[PBE0] calcium gadolinium oxoborate (space group Cm, monoclinic): spin magnetic moment μS on the gadolinium atom = 6.85 Bohr magnetons
[PBE+D3] silver metaniobate (space group Pbcm, orthorhombic): ΔEf = -1.85 eV/atom
[vdW-DF3-opt2] xenotime yttrium(III) phosphate (space group I41/amd, tetragonal): theoretical direct band gap = 6.03 eV [experiment: optical gap = 8.55 eV (powder, 7 K, exciton peak in VUV luminescence excitation spectrum)]
[CAM-B3LYP] CsVO3 (space group Pbcm), on the r2SCAN structure: theoretical energy gap = 7.92 eV [experiment: optical gap = 3.4 eV (absorption edge, approximate)]
[HSE06] marcasite-type iron diselenide (space group Pnnm, orthorhombic): ΔEf = -0.25 eV/atom [experiment: formation enthalpy = -108.7 kJ/mol (powder, 298.15 K, assessed thermochemical data)]
[PBE+D3] δ-dinickel silicide: isotropic shear modulus = 72.6 GPa, isotropic modulus of elasticity E = 196 GPa, isotropic Poisson's ratio = 0.347, C11 = 263 GPa, C12 = 157 GPa, C13 = 151 GPa [experiment: Young's modulus = 160.88 GPa]
[SCAN] 1T-hafnium(IV) telluride: ΔEf = -0.85 eV/atom
[r2SCAN+D3] cubic nickel diselenide (remark: in its own antiferromagnetic order): magnetic moment = 0.00 μB per atom
[PBE0] ZrTe3O8 (space group Ia-3, cubic): theoretical direct band gap = 5.91 eV
[HSEsol] In2Li2GeSe6 (space group Cc, monoclinic): cell volume per atom = 25.5 Å3/atom [experiment: volume = 25.68 Å³/atom (296 K, diffraction)]
[PBE] tetragonal ferrous telluride (space group P4/nmm, tetragonal): ΔEf = -0.07 eV/atom
[B3LYP] europium oxysulfate (space group C2/c, monoclinic): Debye temperature TD = 383 K [experiment: Debye temperature = 360 K (powder, calorimetric, common value for Y, La and Eu compounds, +/-50 K, heat-pulse calorimetry)]